Formula, Symmetry, System, Method, Calculated band gap [eV], experiment
famatinite InGa3As4, -, -, DD-PBE0, 0.5, "In0.25Ga0.75As (alloy, F-43m): band gap 1.18 eV (film, strained on GaAs, optical measurement)"
ZrWS3Te, P3m1, -, LDA, 0.0, -
FeCo3Pd2, P2/m, -, PBEsol+DMFT, 0.0, -
K2ZnSe2, Ibam, -, HSE06, 3.1, "band gap 3.4 eV (powder, diffuse reflectance)"
HfNbN2, Pmmn, -, HSE06, 0.0, -
NaAcSeTe, R3m, -, r2SCAN, 2.4, -
2H-MoTe2, P63/mmc, +3% shear strain between [1-100] and [0001], evGW0@PBEsol, 1.0, "unstrained MoTe2 (2H, P63/mmc): band gap 1.0 eV"
Ag2ZnGeTe4, I-4, strained +2.4% in shear between [100] and [001], PBE0, 1.4, -